r2SCAN+rVV10 predicts that BaGa2UCl8 [Pmmm] has a total magnetic moment per atom of 0.17 Bohr magnetons per atom.
r2SCAN+rVV10 gives CsAcMnTe3 [P21/m] a magnitude of the spin contribution to the manganese magnetic moment in the presence of SOC of 4.30 μ_B.
r²SCAN gives Chevrel phase NpMo6Se8 [R-3] a Vzz(Mo) of -3.51 ×10²¹ V/m², a Mo-site field-gradient asymmetry parameter of 0.71, a size of the Mo NMR quadrupolar coupling CQ of 1.87 MHz and a frequency of the uppermost Mo NQR line of 0.518 MHz.
r2SCAN+rVV10 predicts that Ca4AuBiO [I4mm] has a density of states at the Fermi energy including spin-orbit interaction of 0.30 per eV per atom.
r2SCAN+rVV10 gives C4H4Br4O4Pb3 [Pbcn] a calculated smallest direct gap including spin–orbit coupling (SOC) of 3.02 eV. When it is measured, the optical gap is 3.71 eV (at an unstated temperature, from a Tauc plot of absorption).
r²SCAN predicts that Sr2AlSi2 [C2/m] has a PDOS(EF) of strontium 4d orbitals per eV per atom of Sr of 0.41, a PDOS(EF) of aluminum 3p orbitals per eV per atom of Al of 0.32 and a PDOS(EF) of silicon 3p orbitals per eV per atom of Si of 0.28.
r2SCAN+rVV10 predicts that C12H18Cl4N2 [P-1] has an average QTAIM atomic volume of C of 9.3 Å3, an average QTAIM atomic volume of H of 6.2 Å3, an average QTAIM atomic volume of N of 11.1 Å3 and an average QTAIM atomic volume of Cl of 31.0 Å3.
r²SCAN gives Cs2NaPu3O12 [R-3m] a m*_DOS (electrons) of 3.2 m_e, an effective conduction band density of states (300 K) of 1.5e+20 cm^-3, an energy separation to the next conduction band of the same spin of 0.23 eV, a spin splitting between the conduction band edges of 0.05 eV, a mh of 7.1 m_e and a DOS effective mass m*_DOS (holes) of 4.8 m_e.
r²SCAN gives Ta3CuAl2C [Fd-3m] a 2p orbital population per C atom (occupied states) of 3.3 and a carbon 2p band centre (filled states only, Fermi level at zero) of -4.92 eV.
r2SCAN+rVV10 gives C8H8Br2F2 [P21/c] a 2p orbital population per F atom (occupied states) of 5.3 and a centroid of the occupied F 2p PDOS (E_VBM = 0) of -5.26 eV.
r²SCAN gives LaPd2Au3 [P6/mmm] a bulk modulus B of 132 GPa.
r²SCAN predicts that BiRhS [P213] has a Pugh's ratio B/G of 1.77, a speed of longitudinal sound waves of 4.65 km s⁻¹, a speed of sound (transverse waves) of 2.64 km s⁻¹, a vm of 2.94 km s⁻¹, a T_Debye of 324 K and a κph,min of 0.76 W/(m·K).
r²SCAN gives ScZrCo2 [Fm-3m] a PDOS(EF) of scandium 3d orbitals per eV per atom of Sc of 0.24, a PDOS(EF) of zirconium 4d orbitals per eV per atom of Zr of 0.57 and a PDOS(EF) of cobalt 3d orbitals per eV per atom of Co of 0.17.
r²SCAN gives Sr4Pt2Ag [R-3m] a calculated Eg^SOC of 0.00 eV.
r2SCAN + SOC predicts that K2GeO2S [C2/m] has a spin-orbit-induced spin splitting in the valence band of 0.00 meV, an α (VB spin splitting) of 0.00 eV Å, a spin splitting ΔCB of 0.00 meV and a coefficient α of the linear-in-k spin splitting in the conduction band of 0.00 eV Å.
r2SCAN+U gives K2Co2PtO6 [C2/m] a NN Co–O separation of 1.94 Å, a NN Pt–O separation of 2.02 Å and a NN K–O separation of 2.63 Å.